Calculated properties

Crystal  Space group  Case  Method  Remark  Result  experimental value
defect chalcopyrite cadmium indium telluride  I-4  -  B3LYP  -  formation energy -0.56 eV/atom  -
geikielite (magnesium titanate)  -  -  r²SCANh  -  lattice constant a 5.040 Å; lattice constant c 13.843 Å  a = 5.057, c = 13.903 Å (diffraction)
cubic cesium lead chloride  Pm-3m  -  PBE  -  lattice constant a 5.735 Å  a = 5.605 Å (perovskite, high-temperature form, above 47 C)
zinc blende aluminum phosphide  F-43m  on the r2SCAN structure  PBE0  -  calculated least direct gap 4.83 eV  smallest direct gap = 3.6 eV (298 K, at zone centre)
PtPb  P63/mmc  on the r2SCAN structure  RPA  -  formation energy -0.27 eV/atom  formation enthalpy = -69.39 kJ/mol (high-temperature direct synthesis calorimetry)
cesium triborate (CsB3O5)  P212121  on the r2SCAN structure  G0W0 and the Bethe-Salpeter equation, for the lowest exciton, which may be dark or indirect  -  calculated optical gap 7.78 eV  optical gap = 7.42 eV (absorption edge)
Ce7Ni3  P63mc  -  revPBE  -  volume 24.4 Å³/atom  -
cadmium stannate (Cd2SnO4)  Pbam  -  BEEF-vdW  -  lattice constant a 5.675 Å; lattice constant b 10.145 Å; lattice constant c 3.254 Å  a = 5.546, b = 9.888, c = 3.193 Å (diffraction, on the paper's own axes)
B19 MoPt  -  -  rVV10  -  volume 15.8 Å³/atom  -
cubic perovskite cesium tin trichloride  -  -  PBEsol  -  formation energy -1.49 eV/atom  -
inverse Heusler Fe2CoSi  -  -  r²SCAN+D4  -  formation energy -0.34 eV/atom  -
chalcopyrite zinc tin phosphide  -  -  PBE+D3  the highest polar mode's  TO phonon at Γ 354 cm⁻¹  -
zircon-type dysprosium vanadate  -  -  PBEsol  -  isotropic shear modulus 52.1 GPa; isotropic Young's modulus 139 GPa; isotropic Poisson's ratio 0.337; elastic constant C11 258 GPa; elastic constant C12 51.4 GPa; elastic constant C13 89.2 GPa  C11 = 242 GPa (tetragonal I4_1/amd, 298 K, Brillouin scattering), C12 = 50 GPa
CeRu2Si2  I4/mmm  -  vdW-DF-cx  -  bulk modulus 161 GPa  -
D023 hafnium trialuminide  -  -  r²SCAN+rVV10, corrected for spin-orbit coupling  -  formation energy -0.44 eV/atom  formation enthalpy = -148 kJ/mol (give or take 0.021, at 300 K, by direct drop calorimetry)
orthorhombic palladium disulfide  Pbca  -  B3LYP  it relaxed far from the starting structure  lattice constant a 5.525 Å; lattice constant b 5.619 Å; lattice constant c 15.678 Å  a = 5.46, b = 5.541, c = 7.531 Å (powder, on the paper's own axes)
magnesium silicide (Mg2Si)  Fm-3m  -  B3LYP  -  highest phonon at Γ with LO-TO splitting 348 cm⁻¹; LO phonon at Γ 348 cm⁻¹  zone-centre LO phonon = 350 cm⁻¹ (300 K, free-carrier Drude term subtracted, dispersive Fourier reflection spectroscopy)
pyrite-type manganese diselenide  -  -  SCAN  in its own antiferromagnetic order  magnetic moment 0.00 μB/atom  MnSe2 (P-3m1): saturation moment per atom = 1.3 μB (monolayer, film, approximate, MBE-grown on GaSe-seeded GaAs)
IrGe  Pnma  -  r2SCAN  -  cohesive energy 5.82 eV per atom  -
corundum-type titanium(III) oxide  R-3c  -  RPBE  -  isotropic shear modulus 84.3 GPa; isotropic Young's modulus 221 GPa; isotropic Poisson's ratio 0.312; elastic constant C11 310 GPa; elastic constant C12 138 GPa; elastic constant C13 145 GPa  shear modulus = 94.5 GPa, Poisson's ratio = 0.303 (α-Al2O3 type, 300 K, Hill average of single-crystal constants, ultrasonic pulse)
tin selenohypodiphosphate (Sn2P2Se6)  P21/c  -  HSE06, corrected for spin-orbit coupling  -  calculated least direct gap 2.08 eV  band gap = 1.73 eV (single crystal)
EuCdGeSe4  Ama2  -  r²SCANh  -  calculated least direct gap 1.10 eV  band gap = 2.25 eV
perovskite potassium zinc fluoride  -  -  revTPSS  -  elastic constant C33 135 GPa; elastic constant C44 32.9 GPa; elastic constant C66 32.9 GPa  C44 = 38.1 GPa
Ba2BiInSe5  Cmc21  on the r2SCAN+rVV10 structure  QSGW  -  calculated least direct gap 2.74 eV  -